crystal, symmetry, case, functional, volume per atom [Å³/atom], experimental value
Hf2NbIn, "P4/mmm, no. 123", -, r²SCAN, 21, -
Pd2P2O7, C2/c, -, r²SCAN, 13, -
Pt3PbSnSe2, "R-3m, no. 166", NM calculation, r²SCAN+rVV10, 21, -
PtSnTe, "P2_13, no. 198", -, r²SCAN, 23, -
Ba3NiRuIrO9, "P-3m1, no. 164", -, r²SCAN, 14, -
Sc4SbTe3, "I4/mmm, no. 139", -, r²SCAN, 26, -
Ag2GaAlS4, "I-4, no. 82", -, HSE06, 22, -
TeSeO4, "Ima2, no. 46", -, r²SCAN, 16, TeSeO4 (P1): volume = 15.14 Å³/atom (diffraction)
NpTi2O6, "C2/m, no. 12", -, r²SCAN+U, 12, -
Pt5AlSb, "P4/mmm, no. 123", -, r²SCAN, 16, -
BaRh2Ge4S6, "Pbca, no. 61", -, r²SCAN+rVV10, 20, "volume = 19.70 Å³/atom (293 K, diffraction)"
V4Mo2O13, "C2/m, no. 12", -, r²SCAN+U, 12, -